Simulation summary

compound	space group	case	expt.	theory	remark	result
Ba2SrHf2O7	I4/mmm	-	-	DD-r2SCANH	-	calculated max. energy gap near E_F 6.113 eV; calculated HOMO-LUMO gap 6.113 eV
Mg2Rh	-	slab model of the (110) surface, about 11 Å thick, with In for the outermost Mg	-	GGA-PBEsol	-	E_vac − E_F 4.49 eV
TiAl3-type Pd3In	I4/mmm	Sn substituting for In, 1 in 8	-	r²SCAN	-	a-axis lattice constant 4.125 Å; cell parameter along the c axis 7.517 Å; average distance from the dopant site to its 12 nearest neighbors 2.829 Å; change in cell volume per atom 0.011 %
NaCu2N	P4/mmm	-	-	r²SCAN	-	mean atomic volume 16.8 Å^3/atom
Sc2Fe3Cu	P6_3/mmc	(10-10) facet, 8.3 Å film	-	r²SCAN	-	net magnetization 1.07 μB per atom
Ta4AuSiC2	P-6m2	(11-20) facet, 4.8 Å film	-	r²SCAN	-	⟨d_NN⟩ 2.239 Å; extent of the slab's atomic coordinates along the surface normal 3.498 Å; min. internuclear distance 2.045 Å
Ca2TiPt3Si4	C222	Cu substituting for Pt (4-fold site), 1 in 9	-	r²SCAN	-	substitution energy E_sub 1.76 eV
MgCdTeSe	Cc	-	-	r2SCAN+D3(BJ)+SOC	-	electron effective mass 0.16 m_e
InAlCl6	-	sheet	-	r²SCAN	-	VBM depth below vacuum 8.35 eV
Hf5N4	R-3m	Ti_Hf (site 1 of 3), 1 in 20	-	r²SCAN	-	a-axis lattice constant 3.180 Å; cell parameter along the c axis 39.31 Å; average distance from the dopant site to its 6 nearest neighbors 2.242 Å; change in cell volume per atom -0.824 %
BaSi2	P6/mmm	(10-11) facet, 11.6 Å film	-	GGA-PBEsol	-	E_vac − E_F 3.21 eV
BaPdSn	P2_13	neutral Sn_i, 24-atom cell	-	r2SCAN+SOC	-	density of states within about 0.4 eV of the Fermi energy 0.425 states/eV per atom
zircon (ZrSiO4)	-	-	band gap 7.1 eV (estimate from synchrotron-excited luminescence spectra)	DD-RSH-CAM	-	calculated E_g 8.09 eV
Ga4TeSeS2	Pm	-	-	PET-OMat-S+D3(BJ) (machine-learned potential)	-	incompressibility 30 GPa
LaZnPS	R-3m	(11-20) facet, 4.3 Å film	-	r2SCAN+SOC	doubtful: it includes the strain energy of another functional's geometry	surface energy σ 0.51 J/m^2
Ni6In2N	P4/mmm	neutral Ni vacancy (12-fold site), 36-atom cell, from the pure elements	-	MACE-MPA-0 (machine-learned potential)	-	energy of formation 0.67 eV